Calculated properties

When Ag2MgSiS4 [I-42m] is calculated with r2SCANh, the computed bandgap energy is 2.64 eV.
When ZnZrNb2O8 [P2, No. 3] is calculated with HSE06 hybrid DFT, the computed bandgap energy is 4.85 eV.
We ran r2SCAN+D4 on SiSe [Pnma] and found that its computed bandgap energy is 0.20 eV.
When CdRh2S4 [Fd-3m, No. 227] is calculated with HSE06 hybrid DFT, the computed bandgap energy is 1.94 eV.
We ran HSE06 hybrid DFT on marcasite-type RuAs2 and found that its computed bandgap energy is 0.95 eV. Experiment gives it a band gap of 0.8 eV.
We ran r2SCANh on CaMo2O4 [I-4m2, No. 119] and found that its computed bandgap energy is 1.93 eV.
When SrCa2CdO4 [Cmmm, No. 65] is calculated with HSEsol, the computed bandgap energy is 4.09 eV.
We ran HSE06 hybrid DFT on Ba3Sc4O9 [R-3m, No. 166] and found that its computed bandgap energy is 4.95 eV.
We ran HSE06 hybrid DFT on wurtzstannite Cu2CdGeS4 and found that its computed bandgap energy is 1.67 eV. Measurements on it find a band gap of 2.05 eV (orthorhombic wurtzite-like, quoted from earlier experiment).
We ran HSE06 hybrid DFT on 9R-BaGeO3 and found that its computed bandgap energy is 3.69 eV.
When monoclinic GaTe [C2/m, No. 12] is calculated with DD-RSH-CAM with spin-orbit coupling, the computed bandgap energy is 1.83 eV. Measurements on it find a band gap of 1.66 eV (monoclinic layered, photoluminescence).
When Li2ThN2 [P-3m1] is calculated with HSE06 hybrid DFT, the computed bandgap energy is 3.28 eV.
We ran HSE06 hybrid DFT on ZrSnF6 [P2/c, No. 13] and found that its computed bandgap energy is 5.03 eV.
When NdGeSi [Imma, No. 74] is calculated with r2SCAN meta-GGA (remark: 4f levels left out), the computed bandgap energy is 0.00 eV.
When ordered In0.75Ga0.25N [Cm, No. 8] is calculated with DD-r2SCANH with spin-orbit coupling, the computed bandgap energy is 1.04 eV.
We ran r2SCAN meta-GGA on ZrTiIr [I4mm] and found that its computed bandgap energy is 0.00 eV.
We ran DD-RSH-CAM with spin-orbit coupling on Bi2Si3O9 [P6_3/m, No. 176] and found that its computed bandgap energy is 6.38 eV.
We ran HSE06 hybrid DFT on MgMo2O4 [F-43m, No. 216] and found that its computed bandgap energy is 2.66 eV.
We ran r2SCAN meta-GGA on Zr2Pd3Cd [P4mm, No. 99] and found that its computed bandgap energy is 0.00 eV.
When Ruddlesden–Popper Nd2Ti2O5S2 is calculated with HSE06 hybrid DFT (remark: 4f levels left out), the computed bandgap energy is 2.02 eV.
We ran an optimally tuned hybrid with spin-orbit coupling on AgGaSnSe4 [I-4, No. 82] and found that its computed bandgap energy is 2.04 eV. Experimentally, AgGaSnSe4 (tetragonal) has a band gap of 1.7 eV.
We ran DD-r2SCANH with spin-orbit coupling on CaIn2O4 [Pnma, No. 62] and found that its computed bandgap energy is 4.57 eV. Experiment gives it a band gap of 3.88 eV (orthorhombic, powder, diffuse reflectance).
When Ge4SiSe6 [Cc, No. 9] is calculated with HSE06 hybrid DFT, the computed bandgap energy is 1.78 eV.
When CsTlHg2Se4 [I222, No. 23] is calculated with HSE06 hybrid DFT, the computed bandgap energy is 2.15 eV.